## VFeS2 in C2/c
r²SCAN+rVV10 results
magnetic moment: 0.0 μB/atom

## SnMnMg2O6 in P-1
r²SCAN+U+rVV10 results
volume per atom: 10 Å3/atom

## Fe5Si3 in Cmmm, (001) surface
DFT (r2SCAN) results
E_surf: 2.1 J m⁻²

## Sc2Ba3P4 in R-3m
DFT (r2SCAN) results
mass per unit volume: 3.43 g/cc
energy relative to the most stable decomposition products: 315 meV per atom
atomisation energy per atom: 4.22 eV atom⁻¹
Fermi-level density of states: 0.60 per eV per atom

## FeMnMgS3 in P4/nmm
r²SCAN+rVV10 results
maximum local moment m_max: 4.35 Bohr magnetons
spontaneous magnetization: 0.00 T
Fermi-level spin polarization magnitude: 0.00 %
energy by which FM order is favored over the best competing order: -172 meV per magnetic atom

## CrYLaO6 in P1
DFT (r2SCAN) results
volume per atom: 14 Å3/atom

## CuSrF4 in Pnma
DFT (r2SCAN) results
volume per atom: 13 Å3/atom
lab value: CuSrF4 (I4/mcm): volume = 14.16 Å³/atom (diffraction)

## Mo3Ni2O8 in P6_3mc
hybrid DFT (HSE06) results
volume per atom: 11 Å3/atom